HSE06 with spin-orbit coupling run on Bi8Se3 [R-3m] finished: HSE06 energy gap without minus with spin-orbit interaction = 0.00 eV
r²SCAN+rVV10 run on AlInTe3 [Cm] finished: net spin moment = 0.00 Bohr magnetons per atom
HSE06 run on RuC4O4F6 [P-1] finished: computed E_g^dir = 2.11 eV
optB86b-vdW run on Sn3Te4 [R-3m] finished: enthalpy of formation = -0.23 eV/atom
r²SCAN+DMFT at 600 K with J = 0.38 eV and a fixed double counting, paramagnetic run on Cu2Sb-type AlMnGe, j: 0.38, double counting: fixed, bands: r2scan, kelvin: 600 finished: gap in the paramagnetic DMFT spectral function = 0.0 eV, maximum single-axis long-lived local moment of the paramagnetic phase from DMFT = 0.94 μ_B, highest DMFT-calculated instantaneous local moment along the quantization axis = 1.93 μ_B; vs experiment: AlMnGe (P4/nmm): band gap 0 eV (metallic, no gap)
the RPA on the bulk modulus (on r²SCAN's orbitals) run on AlGaInSb3 [Imm2] finished: B_0 (RPA) = 53.4 GPa
r2SCAN run on Be8Na6O11 [P-1], (-111) surface plane finished: surface energy γ = 0.72 J/m²
HSE06 run on CuSbSe [Pnma] finished: computed E_g^dir = 0.54 eV, computed fundamental gap including spin–orbit effects = 0.20 eV
r2SCAN run on Cu4Ni2Sr3P6 [Immm] finished: bulk modulus K = 84 GPa
r2SCAN run on BaLa2S4 [I-42d], (211) surface finished: surface energy γ = 0.69 J/m²
HSE06 run on Sr3Si2As4 [C2/c] finished: computed bandgap = 1.49 eV
r2SCAN run on CrZn3N4 [Pmn2_1] finished: crystallographic density D_x = 5.60 g/cm3, energy above the convex hull of competing phases = -36 meV/atom, E_coh per atom = 3.65 eV/atom